Computed values

DFT-LDA run on CAtN in R3m, on the lattice of CIN finished: calculated smallest direct gap = 3.775 eV
rev-vdW-DF2 run on HgCdSTe in R3m, -1% biaxial strain in the (0001) plane finished: energy relative to the unstrained cell = 1.367 meV/atom, mean in-plane stress, positive in tension = -0.704 GPa
DFT (PBEsol) run on wurtzite zinc(II) sulfide, +3% biaxial strain in the (11-20) plane, other dimensions held finished: mean electron effective mass = 0.16 electron masses [expt.: unstrained ZnS (P63mc): electron mass = 0.28 m_e (experimental value quoted from Madelung's 1992 compilation)]
HSE06 hybrid DFT run on NiS2F2 in C2/m finished: calculated band gap = 0.00 eV
DFT (PBEsol) run on CuHgTlTe3 in Cm finished: formation energy = -0.09 eV per atom
PBEsol+DMFT run on IrPd3 in Pm-3m, on the lattice of IrRh3 finished: calculated band gap = 0.00 eV
DFT (PBEsol) run on Hf2CrMn in Fm-3m finished: elastic Debye temperature = 303.1 K
r2SCAN meta-GGA run on Ga4Al4P5As3 in P3m1 finished: formation energy = -0.58 eV per atom
OFR2 run on C10H10Cl2CdN6O2 in P-1, at 3 GPa finished: calculated smallest direct gap = 2.305 eV
DFT (PBEsol) run on WPt2Cd in P4/mmm finished: formation energy = -0.32 eV per atom
sX-LDA run on Rb2ZnSnTe4 in I-42m finished: calculated smallest direct gap = 1.531 eV, hole mass (harmonic mean over directions) = 0.689 m_e
r2SCAN meta-GGA run on In5AlP4Sb2 in Cm finished: formation energy = -0.31 eV per atom
MS-PBEl run on CoAuCu2In8 in I4/mmm finished: formation energy = -0.08 eV per atom
rVV10 run on Ti2MoS2Se4 in P3m1 finished: volume = 21.8 Å³ per atom
HSE06+BSE run on AlBiO3 in C2/m, +2% biaxial strain in the (001) plane finished: reflectance at 589 nm = 16.96 %, refractive index at 589 nm = 2.401
DFT (PBEsol) run on Ag6CdGe in P4/mmm finished: bulk modulus = 109 GPa